{"formula": "MoN₅Y₃", "sg": "P2₁/m", "xc": "r²SCAN", "calculated lowest direct bandgap [eV]": 1.59}
{"formula": "BiNb₆W", "sg": "I4/mmm", "xc": "r²SCAN", "average volume per atom [Å3/atom]": 18.4}
{"formula": "Mo₃N₅SiSn", "sg": "P3̄", "xc": "r2SCAN+rVV10", "formation energy per atom [eV/atom]": -0.67}
{"formula": "LiInTh2N4", "sg": "Cmmm", "xc": "HSE", "calculated E_g [eV]": 0.77}
{"formula": "NiHfTe4", "sg": "P2/m", "xc": "r2SCAN+rVV10", "formation energy per atom [eV/atom]": -0.42}
{"formula": "FeIr₂Ni(2 1 3)", "sg": "I4̄m2", "xc": "r²SCAN", "surface energy γ [J/m²]": 2.40}
{"formula": "S₇TiV₂", "sg": "P2₁/m", "xc": "r2SCAN+rVV10", "average volume per atom [Å3/atom]": 18.4}
{"formula": "orthorhombic gadolinium molybdate", "xc": "r²SCAN", "bulk modulus [GPa]": 43}
{"formula": "CoGa2VTe6", "sg": "P3m1", "xc": "r2SCAN+rVV10", "remark": "the magnetic order is undecided", "max. atomic moment [Bohr magnetons]": 2.36, "net magnetization [T]": 0.04, "Fermi-level spin polarization magnitude [%]": 34}
{"formula": "NbN", "sg": "P-62m", "xc": "GGA-PBEsol", "bulk modulus [GPa]": 306, "observed": "NbN (hexagonal epsilon-NbN, P63/mmc): bulk modulus = 373.3 GPa (ceramic, 300 K, ultrasonic interferometry)"}
{"formula": "LaZn₂", "sg": "Imma", "xc": "r²SCAN", "density ρ [g/cm³]": 6.75, "energy above the convex hull of competing phases [meV atom⁻¹]": -47, "cohesive energy [eV/atom]": 2.69, "electronic density of states at the Fermi level N(E_F) [per eV per atom]": 0.87}
{"formula": "O₆TaTi₂", "sg": "C2/m", "xc": "r2SCAN+U", "net moment per magnetic atom from an unconstrained noncollinear calculation [Bohr magnetons]": 0.00}
{"formula": "Co₂Ni₂S₇Se", "sg": "P1", "xc": "r²SCAN", "max. atomic moment [Bohr magnetons]": 1.25, "ferromagnetic stabilization energy relative to the lowest competing magnetic order [meV per magnetic atom]": -28}
{"formula": "NiTiB6N6F6", "sg": "P-3", "xc": "r2SCAN+rVV10", "formation energy per atom [eV/atom]": -2.10}
{"formula": "Co₂NiO₆Sn", "sg": "P1̄", "xc": "r2SCAN+U+rVV10", "average volume per atom [Å3/atom]": 10.3}
{"formula": "CuMnP", "sg": "Pnma", "xc": "r²SCAN", "bulk modulus [GPa]": 101}